Calculated properties

formula  symmetry  system  experiment  functional  remark  result
nickel orthovanadate (Ni3V2O8)  Cmce, No. 64  -  bulk modulus 139 GPa (kagome staircase, orthorhombic, 298 K, third-order Birch-Murnaghan fit, hydrostatic data up to 7.6 GPa, synchrotron powder XRD)  HSEsol  -  bulk modulus 153 GPa
caesium triborate (CsB3O5)  P2_12_12_1, No. 19  -  optical gap 7.42 eV (absorption edge)  HSEsol  -  theoretical band gap 7.19 eV
α-PbAlO4B  -  -  volume 11.33 Å³/atom (diffraction)  DFT (r2SCAN)  -  volume 11.6 Å³/atom
B1 lanthanum monotelluride  -  -  formation enthalpy -279.2 kJ/mol, or -1.447 eV/atom (298 K, Knudsen effusion mass spectrometry)  BLYP  -  energy of formation -1.60 eV/atom
Cr3C2  Pnma  -  volume 8.98 Å³/atom (diffraction)  DFT-PBE  -  volume 8.8 Å³/atom
CdCeCsSe3  Cmcm, No. 63  -  -  revTPSS  -  energy of formation -1.39 eV/atom
CrP4  C2/c  -  -  vdW-DF-cx  -  net moment 0.00 μB/atom
FeSiO3  Pbca  -  formation enthalpy -1195.2 kJ/mol, or -2.4775 eV/atom (ferrosilite, 298.15 K)  r²SCAN0  -  energy of formation -2.62 eV/atom
potassium lutetium double tungstate (KLuW2O8)  C2/c, No. 15  -  -  PBE0  the highest polar mode's  TO phonon at Γ 952 cm⁻¹
Mn3B4  Immm, No. 71  -  a = 2.96, b = 3.032, c = 12.86 Å (diffraction, on the paper's own axes)  revTPSS  -  lattice constant a 2.934 Å; lattice constant b 2.952 Å; lattice constant c 12.590 Å
diiron arsenide (Fe2As)  P4/nmm, No. 129  -  volume 13.10 Å³/atom (diffraction)  r²SCAN+rVV10  -  volume 13.8 Å³/atom
lithium fluoride (LiF)  -  -  bulk modulus 66.5 GPa (powder, equation-of-state fit, energy-dispersive X-ray diffraction)  DFT (r2SCAN)  -  bulk modulus 84 GPa
L12 Al3Li  -  -  -  rVV10  -  volume 16.2 Å³/atom
perovskite potassium trifluorocobaltate(II)  Pm-3m, No. 221  -  a = 4.069 Å (cubic, single crystal, 294.6 K, X-ray Bond technique)  BEEF-vdW  -  lattice constant a 4.167 Å
PbAg7P3S12  P2_1/c, No. 14  -  PbAg7P3S12 (monoclinic): band gap 2.09 eV  optB88-vdW  -  theoretical band gap 1.61 eV
In5CoCe  P4/mmm, No. 123  -  a = 4.62, c = 7.56 Å (powder X-ray diffraction)  DFT (r2SCAN)  -  lattice constant c 7.504 Å
In2Na2SiS6  Cc, No. 9  -  band gap 3.27 eV (monoclinic)  hybrid DFT (HSE06)  -  theoretical least direct gap 3.49 eV
EuCd2P2  P-3m1  -  -  vdW-DF2  -  spin moment of Eu 6.80 μB
Cd12Ge17B8O58  P-4, No. 81  -  -  MS2  -  energy of formation -1.77 eV/atom
dipotassium tetraborate (K2B4O7)  P-1, No. 2  -  K2B4O7 (phase not stated): formation enthalpy -2.6519 eV/atom (298 K)  PET-MAD (a learned potential that was trained on r²SCAN), at its own relaxed structure and not DFT's  -  energy of formation -2.58 eV/atom
tetragonal scheelite bismuth vanadium tetraoxide  I4_1/a, No. 88  geometry optimized with r2SCAN  -  HSE06 with spin-orbit coupling  -  theoretical least direct gap 3.18 eV
chromic sulphate (Cr2(SO4)3)  R-3, No. 148  -  a = 8.132, c = 21.943 Å (hexagonal)  HSE06+D3  D3 may have made this false  lattice constant a 8.109 Å; lattice constant c 21.874 Å
fluorite-type strontium dichloride  -  -  band gap 7.5 eV (Cl K and L2)  PBE0  -  theoretical least direct gap 7.58 eV
rocksalt strontium monoxide  -  geometry optimized with r2SCAN  smallest direct gap 5.79 eV (at X, at an unstated temperature, by optical measurements, on a single crystal)  an optimally tuned hybrid with spin-orbit coupling  -  theoretical least direct gap 5.81 eV
TbMnO3  Pnma  -  -  HSE06+D3  -  highest phonon at Γ with LO-TO splitting 751 cm⁻¹
cubic dimagnesium silicide  -  -  bulk modulus 55 GPa (Voigt average from measured stiffnesses)  DFT-PBE  -  bulk modulus 54 GPa
GaY  Cmcm, No. 63  -  a = 4.302, b = 10.86, c = 4.073 Å (diffraction, on the paper's own axes)  r²SCAN+D4  -  lattice constant a 4.305 Å; lattice constant b 10.837 Å; lattice constant c 4.058 Å
antifluorite Li2Te  Fm-3m  -  volume 22.93 Å³/atom (diffraction)  SCAN  -  volume 23.1 Å³/atom
zincochromite (zinc chromite)  -  -  formation enthalpy -1550 kJ/mol, or -2.29 eV/atom (298 K, thermochemical tables)  r²SCANh  -  energy of formation -2.35 eV/atom
tetraberyllium boride (Be4B)  P4/nmm, No. 129  -  shear modulus 135 GPa (ceramic, contains BeO and BeB2 impurities, some porosity), Poisson's ratio 0.094 (ceramic, 1.5% voids)  vdW-DF3-opt2  -  isotropic shear modulus 151 GPa; isotropic Young's modulus 333 GPa; isotropic Poisson's ratio 0.104; elastic constant C11 376 GPa; elastic constant C12 -13.3 GPa; elastic constant C13 58.2 GPa
pyrite-type nickel disulphide  -  -  -  B3LYP  -  isotropic shear modulus 57.3 GPa; isotropic Young's modulus 138 GPa; isotropic Poisson's ratio 0.203; elastic constant C11 148 GPa; elastic constant C12 42.1 GPa; elastic constant C13 42.1 GPa
NiTa2O6  P42/mnm  -  -  r²SCAN+rVV10  in its own antiferromagnetic order  net moment 0.00 μB/atom